Simulation summary

We ran PBEsol on cubic TaC (-1.6% biaxial strain in the (001) plane) and found that its volume is 10.7 A^3/atom. In experiments on unstrained TaC (Fm-3m), the volume is 11.04 Å³/atom (diffraction). We ran PET-MAD-S 1.6 (machine-learned potential) on Cd2STe [R-3m] and found that its volume is 24.0 A^3/atom. When rhombohedral CaCN2 [#166] (at 10 GPa) is calculated with r2SCAN, the volume is 13.0 A^3/atom. As measured, CaCN2 (R-3m) at ambient pressure has a volume of 14.54 Å³/atom (diffraction). We ran PBE on rock-salt HfN (at 12 GPa) and found that its volume is 11.4 A^3/atom. Experimentally, HfN (Fm-3m) at ambient pressure has a volume of 11.53 Å³/atom (diffraction). When trigonal Ga2PAs [#156] is calculated with PBEsol, the volume is 21.3 A^3/atom. We ran r2SCAN on cubic Rb [#229] and found that its volume is 93.3 A^3/atom. Experiment gives it a volume of 88.23 Å³/atom (77 K, diffraction). We ran EAM (force field) on cubic CoAl [#198] and found that its volume is 14.0 A^3/atom. We ran PBEsol on tetragonal HfZr2CN2 [#107] and found that its volume is 12.0 A^3/atom. When Nb2InC MAX phase [P63/mmc] is calculated with r2SCAN, the volume is 15.8 A^3/atom. When alpha-alane (AlH3) (at 10 GPa) is calculated with PET-OMAD-S (machine-learned potential), the volume is 6.7 A^3/atom. Measurements on AlH3 (Pnnm) at ambient pressure find a volume of 9.52 Å³/atom (293 K, diffraction). We ran PBEsol on L12-ordered CuPt3 and found that its volume is 14.2 A^3/atom. We ran PBEsol on K4BeP2 [R-3m] and found that its volume is 31.3 A^3/atom. Experiment gives K4BeP2 (R-3m) a volume of 32.36 Å³/atom (diffraction).